Computed values

ScCuOS (R-3m) by r2SCAN+rVV10 -> harmonic mean of the directional hole effective masses 0.846 m_e
KNaPdAs2 (Cmcm) by rev-vdW-DF2 (remark: doubtful: it includes the strain energy of another functional's geometry) -> heat of formation -0.48 eV/atom
Cr3Ni5 (Cmmm), neutral Ni vacancy (site 1 of 3), 32-atom cell by r²SCAN (remark: doubtful) -> D(E) averaged from about 0.4 eV below to about 0.4 eV above E_F 1.000 states/eV per atom, spin polarization around the Fermi energy 37.27 %, net magnetic moment of the simulation cell (spin only) 26.64 μB, max. atomic spin moment m_s 2.907 μB
Mg2SeI2 (P-3m1), 2D sheet, 3-layer slab by r²SCAN -> ionization potential (IP) 6.41 eV
scheelite SmVO4, (101)-oriented surface, slab thickness = 9.3 Å by PBEsol -> surface energy γ 0.81 J m⁻²
intermetallic MgLa2Al (P4/mmm) by HSE06 (remark: doubtful: it includes the strain energy of another functional's geometry) -> heat of formation -0.31 eV/atom
iron cobalt nickel sulfide FeCoNi4S8 (I-4m2), neutral S-on-Ni antisite (S_Ni), 28 atoms per supercell by r²SCAN -> D(E) averaged from about 0.4 eV below to about 0.4 eV above E_F 0.543 states/eV per atom
calcium scandium tantalum oxide Ca2ScTaO6 (Fm-3m) by rSCAN -> heat of formation -3.37 eV/atom
Li2Ba2PSb (P-6m2), (11-20) surface, 7.0 Å film by PBEsol -> conduction band minimum below the vacuum level 2.59 eV
tantalum niobium carbide TaNb4C5 (R-3m), neutral Nb vacancy (V_Nb) (site 2 of 2), 40-atom cell, μ_i = μ_i(pure element) by PBEsol -> formation energy 5.18 eV
yttrium bromide YBr3, neutral Br-on-Y antisite (Br_Y) in a sheet, 32 atoms per supercell by PBEsol -> conduction band minimum below the vacuum level 6.40 eV
intermetallic MgPtPdAu (Pmmm), neutral Pd-on-Pt antisite (Pd_Pt), 32 atoms per supercell by rev-vdW-DF2 -> D(E) averaged from about 0.4 eV below to about 0.4 eV above E_F 0.625 states/eV per atom
Mg2Si (Fm-3m), (311) surface, 22.9 Å film by LDA (remark: doubtful: it includes the strain energy of another functional's geometry) -> surface energy γ 1.27 J m⁻²
strontium nickel silicide SrNi2Si2 (I4/mmm), (101)-oriented surface, slab thickness = 3.7 Å by r²SCAN -> work function φ 4.55 eV
monoclinic Ag2CO3, Pt atom occupying an Ag lattice site (Pt_Ag), 1 in every 12 substituted by TPSS -> calculated width of the largest electronic gap close to E_F 0.576 eV, calculated HOMO-LUMO energy gap ΔE_HL 0.139 eV [expt.: undoped Ag2CO3 (monoclinic, P21/m): band gap = 2.36 eV (powder, UV-vis diffuse reflectance)]
Ga2STe2 (Imm2), (100) surface, 12.3 Å film by SG4 -> conduction band minimum below the vacuum level 3.78 eV
kesterite Cu2ZnGeTe4, Pt atom occupying a Cu lattice site (Pt_Cu) (site 2 of 2), 1 in every 8 substituted by r²SCAN -> substitution energy E_sub 0.52 eV
Ta2CrB6 (P6/mmm), C substituting for B (site 1 of 2), 1 in 24 by SevenNet-0 (machine-learned potential) -> substitution energy E_sub 1.95 eV
rubidium chromium chloride Rb2CrCl4 (I4/mmm), (100)-oriented surface, slab thickness = 5.0 Å by r²SCAN -> max. atomic spin moment m_s 3.579 μB
intermetallic IrCo2Ni (P-6m2), (11-20)-oriented surface, slab thickness = 3.9 Å by PBEsol -> magnetization M 1.34 μ_B/atom
intermetallic MnPt2Cu6 (C2/m), (001)-oriented surface, slab thickness = 11.1 Å by r2SCAN+rVV10 (remark: not the ground state) -> D(E) averaged from about 0.2 eV below to about 0.2 eV above E_F 0.297 states/eV per atom, spin polarization around the Fermi energy -6.34 %, max. atomic spin moment m_s 3.996 μB
intermetallic Co5Al6 (C2/m), Sn atom occupying an Al lattice site (Sn_Al) (12-fold site), 1 in every 18 substituted by PBEsol -> substitution energy E_sub 0.95 eV
lanthanum yttrium lutetium oxide LaY4LuO9 (Cm) by PBEsol -> calculated width of the largest electronic gap close to E_F 3.772 eV, calculated HOMO-LUMO energy gap ΔE_HL 3.772 eV
hafnium palladium silicide HfPdSi (P-62m) by r²SCAN -> heat of formation -0.93 eV/atom
nickel aluminum phosphide Ni2AlP (P2_1/c), (010)-oriented surface, slab thickness = 8.2 Å by vdW-DF3-opt1 (remark: doubtful: it includes the strain energy of another functional's geometry) -> surface energy γ 1.74 J m⁻²
Sn4Se3S5, 2D sheet by PBEsol (remark: doubtful) -> conduction band minimum below the vacuum level 5.26 eV
Y5CS5 (P-1), neutral native C interstitial (C_i), 33 atoms per supercell by HSE06 -> D(E) averaged from about 0.4 eV below to about 0.4 eV above E_F 0.116 states/eV per atom
2H-WTe2 (P63/mmc) by HSE06 -> calculated width of the largest electronic gap close to E_F 1.240 eV, calculated HOMO-LUMO energy gap ΔE_HL 1.240 eV [expt.: WTe2 (1T', 6-layer polytype): band gap = 0.06 eV (quantum spin Hall monolayer on bilayer graphene/6H-SiC, scanning tunneling spectroscopy)]
intermetallic IrCo3Ag3Cu (P-4m2), neutral Co-on-Ag antisite (Co_Ag) (next to 4 Ag, 4 Co and 4 Ir), 32-atom cell, μ_i = μ_i(pure element) by SevenNet-l3i5 (machine-learned potential) -> formation energy -0.64 eV
cesium rubidium bismuth sulfide CsRbBi2S4 (C2), Ge atom occupying a Bi lattice site (Ge_Bi) (site 2 of 2), Ge doping level: 12.5% by vdW-DF-cx -> calculated width of the largest electronic gap close to E_F 1.795 eV, calculated HOMO-LUMO energy gap ΔE_HL 0.000 eV
intermetallic TaRhCoZn (F-43m) by PET-OMat-S (machine-learned potential) -> cell volume per atom 14.1 A^3/atom
Mg4SiGeO8 (Pmc2_1) by PBEsol -> conduction-band effective mass 0.41 m_e